Crystal	Space group	System	Method	Remark	Result	lab value
alpha-Ti	P63/mmc	at 8 GPa	PBEsol	-	resistivity times mean free path, ρλ (in the basal plane) 11.95 10⁻¹⁶ Ω m²; resistivity times mean free path, ρλ (along c) 9.076 10⁻¹⁶ Ω m²	-
rhombohedral V₂O₃	R3̄m, rhombohedral	-	PBE	-	energy of formation -2.02 eV per atom	V2O3 (R-3c): formation enthalpy = -1226 kJ/mol (298 K)
rhombohedral NiFe	R3̄m, rhombohedral	uniaxial strain ∥ [0001]: +1%	PBEsol	-	lattice constant a 2.467 Å; lattice constant c 12.33 Å; density 8.777 g/cm³; mean distance to the nearest neighbour 2.467 Å; shortest distance from Fe to its first shell of neighbours 2.467 Å; longest distance from Fe to its first shell of neighbours 2.500 Å	unstrained NiFe (tetrataenite, P4/mmm): density = 8.275 g/cm³ (calculated from cell)
trigonal ordered Cd₀.₂₅Hg₀.₂₅Zn₀.₅S	P3m1, trigonal	(0001) plane strained biaxially by -1.2%	PBEsol	without LO-TO splitting	top optical phonon 339 cm⁻¹	-
trigonal Zr₂InTe₃	P3̄m1, trigonal	-	PBEsol	-	density of states within about 0.2 eV of the Fermi level 0.486 states/eV per atom	-
orthorhombic LiO₄Cl	Cmcm, orthorhombic	-	PBE	doubtful: it includes the strain energy of another functional's geometry	energy of formation -0.50 eV per atom	LiO4Cl (Pnma): formation enthalpy = -381 kJ/mol (298.15 K, evaluated thermochemical table)
rhombohedral ordered Sn₀.₆Ge₀.₃Si₀.₁	R3m, rhombohedral	(0001) plane strained biaxially by +0.8%	MACE-MPA-0 (machine-learned potential)	-	volume 30.4 Å³ per atom	-
rhombohedral Hf₃TaN₄	R3̄m, rhombohedral	-	vdW-DF-cx	-	energy of formation -1.93 eV per atom	-
Cu	Fm-3m	-	PBE	doubtful	density 8.811 g/cm³	density = 8.9 g/cm³ (fcc)
trigonal ordered Hg₀.₅Zn₀.₅S₀.₇₅Se₀.₂₅	P3m1, trigonal	-	PET-OMat-S (machine-learned potential)	-	energy of formation -0.42 eV per atom	-
monoclinic Sc₂AlN₃	C2/m, monoclinic	-	PET-MAD-S 1.6 (machine-learned potential)	-	volume 10.4 Å³ per atom	-
FeVN2Cl2	P-6m2	-	rev-vdW-DF2	-	net moment 0.75 μB per atom	-
Sn2Ge2SeTe3	Pm	-2.25% uniaxial strain along [100]	rev-vdW-DF2	-	energy relative to the unstrained cell 0.952 meV/atom; uniaxial stress, positive in tension -0.467 GPa	-
cubic Ag₂MnSi	Fm3̄m, cubic	-	PET-OMat-S (machine-learned potential)	without LO-TO splitting	top optical phonon 174 cm⁻¹	-
tetragonal LiInSe₂	I4/mcm, tetragonal	-	PBEsol	-	mean electron mass 0.18 electron masses	-
orthorhombic CaRuO₃	Pnma, orthorhombic	+1.6% uniaxial deformation along [100], cell otherwise fixed	CHGNet 0.3.0 (machine-learned potential)	-	energy relative to the unstrained cell 1.929 meV/atom; uniaxial stress, positive in tension 3.337 GPa	-
cubic PbTiO₃	Pm3̄m, cubic	input space group Pmmm, No. 47	PBEsol	doubtful: it includes the strain energy of another functional's geometry	energy relative to the P4mm structure 12.45 meV/atom	-
tetragonal ordered PbS₀.₄Se₀.₄Te₀.₂	I4̄m2, tetragonal	-	HSE03	-	computed smallest direct gap 0.765 eV	-
monoclinic Ba₂NiAl₃O₈	P2₁, monoclinic	-	PBE+U	-	volume 15.5 Å³ per atom	-
tetragonal HfSnO₄	I4₁/a, tetragonal	-	LAK	doubtful: it includes the strain energy of another functional's geometry	energy relative to the R-3m structure -111.8 meV/atom	-
YSc2N3	I4/mmm	-	AM05	-	volume 12.4 Å³ per atom	-
tetragonal LaY₃Al₈	I4̄2d, tetragonal	-	PBE	doubtful	density of states within about 0.4 eV of the Fermi level 0.526 states/eV per atom	-
trigonal Mg₃SeTe₂	P3m1, trigonal	-	PBEsol+D3	doubtful: it includes the strain energy of another functional's geometry	energy of formation -0.92 eV per atom	-
triclinic ordered Sc₀.₅Al₀.₂₅Ga₀.₂₅N	P1̄, triclinic	P1̄ ordered phase, 60% dissimilar pairs	PET-OMat-S (machine-learned potential)	-	energy relative to the Cm order -0.382 meV/atom	-